DFT results

When SnNb3 (Pm-3n) is measured, the Debye temperature is 230 K. With RPBE, we obtain for A15 SnNb3 (Pm-3n, No. 223) a vL of 4.72 km s⁻¹, a vT of 1.78 km s⁻¹ and a Debye temperature of 224 K.
In experiments on CsBr (Pm-3m), the longitudinal speed of sound is 2.478 km/s (CsCl type, single crystal, 298 K, Hill average of single-crystal constants, ultrasonic pulse), the transverse speed of sound is 1.408 km/s (CsCl type, single crystal, 298 K, Hill average of single-crystal constants, ultrasonic pulse) and the Debye temperature is 148.8 K. With r2SCAN+D4, we obtain for CsCl-type CsBr (Pm-3m) a vL of 2.57 km s⁻¹, a vT of 1.49 km s⁻¹ and a Debye temperature of 144 K.
Measurements on Cr2CdSe4 (Fd-3m) find a Debye temperature of 360 K (spinel, 90 K). Calculations on spinel Cr2CdSe4 (Fd-3m, No. 227) with rVV10 yield a vL of 4.27 km s⁻¹, a vT of 2.09 km s⁻¹ and a Debye temperature of 243 K.
Experiment gives AuCu3 (Pm-3m) a Debye temperature of 285 K (calorimetric, ordered). With r2SCAN+D4, we obtain for auricupride (AuCu3) a vL of 4.39 km s⁻¹, a vT of 2.09 km s⁻¹ and a Debye temperature of 295 K.
With revPBE+D3, we obtain for CoLaGe3 (I4mm, No. 107) a vL of 4.99 km s⁻¹, a vT of 2.86 km s⁻¹ and a Debye temperature of 361 K.
Experimentally, YS (Fm-3m) has a longitudinal speed of sound of 5.79 km/s (from the elastic constants, on a single crystal), a transverse speed of sound of 3181 m/s (NaCl type, polycrystal) and a Debye temperature of 358 K (single crystal, calorimetric, low-temperature specific heat). With rVV10, we obtain for rock-salt YS a vL of 5.72 km s⁻¹, a vT of 2.98 km s⁻¹ and a Debye temperature of 334 K.
Experimentally, B6P (R-3m) has a Debye temperature of 1160 K (boron carbide type, from elastic constants, sound velocities). Calculations on B6P (R-3m, No. 166) with revTPSS yield a vL of 13.3 km s⁻¹, a vT of 8.57 km s⁻¹ and a Debye temperature of 1363 K.
When LiCl (Fm-3m) is measured, the longitudinal speed of sound is 5.26 km/s (298 K), the transverse speed of sound is 3.046 km/s (rock salt, 295 K, Hill average of measured single-crystal constants, ultrasonic pulse) and the Debye temperature is 422 K. With vdW-DF3-opt2, we obtain for rock-salt LiCl (Fm-3m, No. 225) a vL of 5.64 km s⁻¹, a vT of 3.38 km s⁻¹ and a Debye temperature of 438 K.